HISS run on HgZr5 in P4/mmm finished: density of states within about 0.2 eV of the Fermi level = 0.948 states/eV per atom
PBEsol run on Ti2RuAl5 in Cmmm finished: density of states within about 0.2 eV of the Fermi level = 0.638 states/eV per atom, shear modulus (Hill average) = 76.51 GPa, Young's modulus (Hill average) = 193.3 GPa, Poisson's ratio (Hill average) = 0.263, longitudinal speed of sound in a polycrystal = 7.180 km/s, transverse speed of sound in a polycrystal = 4.071 km/s
HSE12s run on Ga2SnTe4 in C2/m (remark: doubtful: this method may have relaxed the cell to another structure than the given one) finished: density of states within about 0.2 eV of the Fermi level = 0.092 states/eV per atom
optPBE-vdW run on Zr2CuSn in P4/mmm, on the lattice of Ti2CuSn finished: density of states within about 0.2 eV of the Fermi level = 0.847 states/eV per atom
r2SCAN run on TiF in R-3m (remark: doubtful: the average over energy may be far from the value at the Fermi level itself, and can even change the other way) finished: density of states within about 0.2 eV of the Fermi level = 0.326 states/eV per atom, mean Fermi velocity = 1.579 10⁵ m/s
HSE06 run on FeB-type LaSi in Pnma finished: density of states within about 0.2 eV of the Fermi level = 0.700 states/eV per atom
LDA run on ZrVRu2 in P4/mmm, on the lattice of ZrTaRu2 finished: density of states within about 0.2 eV of the Fermi level = 1.307 states/eV per atom, mean Fermi velocity = 1.975 10⁵ m/s, largest spin moment on one atom = 0.000 μB
revTPSS run on C4SiTaTi2 in P3m1, -1.6% uniaxial strain along [0001] finished: density of states within about 0.2 eV of the Fermi level = 0.263 states/eV per atom
optB88-vdW run on AlMo5 in Cmmm finished: density of states within about 0.2 eV of the Fermi level = 0.982 states/eV per atom
HISS run on CGe3Pb4 in P3m1 finished: density of states within about 0.2 eV of the Fermi level = 0.207 states/eV per atom
PBEsol run on BaLu3 in P4/mmm, on the lattice of BaLa3 finished: density of states within about 0.2 eV of the Fermi level = 1.948 states/eV per atom, mean Fermi velocity = 1.909 10⁵ m/s, Drude plasma energy (mean over directions) = 2.788 eV, Drude plasma energy (in the basal plane) = 3.154 eV, Drude plasma energy (along c) = 1.852 eV, resistivity times mean free path, ρλ (mean over directions) = 17.18 10⁻¹⁶ Ω m²
HSE06 run on W2C in I4/mcm finished: density of states within about 0.2 eV of the Fermi level = 0.357 states/eV per atom
PBEsol run on Ag2Rh3Zn in P4/mmm, on the lattice of Ag2Cu3Zn finished: density of states within about 0.2 eV of the Fermi level = 1.393 states/eV per atom, spin polarisation near the Fermi level = -6.91 %, largest spin moment on one atom = 0.302 μB
OFR2 run on MgRh3Zr2 in P4/mmm, on the lattice of MgTi2Rh3 finished: density of states within about 0.2 eV of the Fermi level = 0.626 states/eV per atom
LDA run on rhombohedral FeLaO3 in R-3c, +2.4% biaxial strain in the (0001) plane finished: density of states within about 0.2 eV of the Fermi level = 0.734 states/eV per atom, spin polarisation near the Fermi level = -53.59 %, largest spin moment on one atom = 2.929 μB [measured: unstrained FeLaO3 (Pnma): ordered moment 3.77 μB (powder, for Fe, time-of-flight neutron diffraction)]
r2SCAN run on AsTe3 in P4/mmm finished: density of states within about 0.2 eV of the Fermi level = 0.516 states/eV per atom, mean Fermi velocity = 12.88 10⁵ m/s
BLYP run on Al3Cu in C2/m finished: density of states within about 0.2 eV of the Fermi level = 0.336 states/eV per atom, mean Fermi velocity = 11.59 10⁵ m/s
r2SCAN run on AlAsB3N3 in Cm finished: density of states within about 0.2 eV of the Fermi level = 0.012 states/eV per atom
optB86b-vdW run on NbTa2W4 in R-3m finished: density of states within about 0.2 eV of the Fermi level = 0.544 states/eV per atom
LDA run on GeS3Sb in R3m finished: density of states within about 0.2 eV of the Fermi level = 0.535 states/eV per atom
HSE06 run on Sc2ZnAl3 in R-3m finished: density of states within about 0.2 eV of the Fermi level = 0.543 states/eV per atom
r2SCAN run on Sn2Ge2PAs3 in C2 finished: density of states within about 0.2 eV of the Fermi level = 0.255 states/eV per atom
PBEsol run on BiNY2 in P4/nmm, -2% biaxial strain in the (110) plane finished: density of states within about 0.2 eV of the Fermi level = 0.123 states/eV per atom, energy relative to the unstrained cell = 11.32 meV/atom, mean in-plane stress, positive in tension = -4.137 GPa
WC run on MoNb2Ti in Fm-3m finished: density of states within about 0.2 eV of the Fermi level = 1.479 states/eV per atom, mean Fermi velocity = 4.514 10⁵ m/s